Calculated properties

Pb2ZnO2I2 [C2/m], on the lattice of Pb2CdO2I2 | B3LYP | theoretical minimum direct band gap 3.671 eV
ordered Hf0.5Zr0.5GeO4 [I-4m2, tetragonal] | LDA | theoretical minimum direct band gap 4.292 eV
Al6N2PAs3 [P3m1, trigonal] | AK13 | theoretical minimum direct band gap 0.282 eV
ordered Al0.5In0.5N [P-4m2, tetragonal], +3% uniaxial strain parallel to [100] | r2SCANh | theoretical minimum direct band gap 2.074 eV [experimental value: Al0.5In0.5N (alloy, wurtzite, P63mc): optical gap = 2.56 eV (film, sputtered on sapphire, degenerate n-type 10^20-10^21 cm-3, Burstein-Moss shifted)]
LiBaSb [P4/nmm] | LDA | theoretical minimum direct band gap 0.257 eV
Rb6OTe2 [Fm-3m, cubic], same cell size and shape as Cs6OTe2 | r2SCAN+D3(BJ)-ATM | theoretical minimum direct band gap 1.615 eV
SrGaAs [P3m1, trigonal] | TASK | theoretical minimum direct band gap 1.068 eV
ScBa2TaO6 [Amm2, orthorhombic], same cell size and shape as ScPb2TaO6 | r2SCAN | theoretical minimum direct band gap 2.105 eV [experimental value: unstrained ScBa2TaO6 (Fm-3m): band gap = 4.66 eV (powder, diffuse reflectance)]
CaCdPH [R-3m, rhombohedral] | rev-vdW-DF2 | theoretical minimum direct band gap 1.539 eV
Ag2CdSnS4 [Pm, monoclinic] | GAM (remark: doubtful: the gap is so narrow that the bands may be crossed or inverted) | theoretical minimum direct band gap 0.096 eV
BiCuHfS4 [Imma, orthorhombic] | PBE0+SOC | theoretical minimum direct band gap 1.919 eV
AgPbAlTe3 [Cm, monoclinic] | HSE06 | theoretical minimum direct band gap 1.683 eV
sulfur(IV) oxide (SO2) [P1, triclinic], P = 2 GPa | N12-SX | theoretical minimum direct band gap 4.617 eV
CsKCdO2 [C2/m, monoclinic] | HISS+SOC | theoretical minimum direct band gap 2.741 eV
α-Zn2V2O7 [C2/c], -1.5% uniaxial strain along [001], other dimensions held | r2SCAN0 | theoretical minimum direct band gap 5.378 eV | energy relative to the unstrained structure 1.519 meV/atom | applied uniaxial stress (σ > 0 for tension) -2.495 GPa
Ca2Sn3O8 [C2/m], +1% uniaxial strain along [010] | AM05 | theoretical minimum direct band gap 2.942 eV
8H-zinc(II) sulfide, -0.8% isotropic strain within the (11-20) plane | GW (G0W0@r2SCAN) | theoretical minimum direct band gap 3.650 eV [experimental value: unstrained ZnS (8H, P63mc): band gap = 3.83 eV]
B5P3AsSb [R3m, rhombohedral] | OFR2 | theoretical minimum direct band gap 1.642 eV
N2H8AtCl [F-43m, cubic], P = 6 GPa | DD-RSH-CAM | theoretical minimum direct band gap 6.628 eV
cubic calcium difluoride, +1.5% uniaxial strain parallel to [110] | HSE06 | theoretical minimum direct band gap 9.649 eV [experimental value: unstrained CaF2 (fluorite, Fm-3m): smallest direct gap = 11.7 eV (single crystal, Γ15-Γ1 interband transition, above exciton peak, reflection spectra)]
Cs3SO4H [P-43m, cubic] | MS2 | theoretical minimum direct band gap 3.621 eV
chalcopyrite magnesium silicon diphosphide, -2.25% uniaxial strain parallel to [001] | GLLB-SC | theoretical minimum direct band gap 2.279 eV [experimental value: unstrained MgSiP2 (chalcopyrite, I-42d): band gap = 2.34 eV (UV-vis-NIR transmittance)]
Al2NP [Pmn21] | B3LYP | theoretical minimum direct band gap 1.622 eV
Sr2Ga2O5 [C2/m, monoclinic], same cell size and shape as Sr2In2O5 | HSE06 | theoretical minimum direct band gap 2.782 eV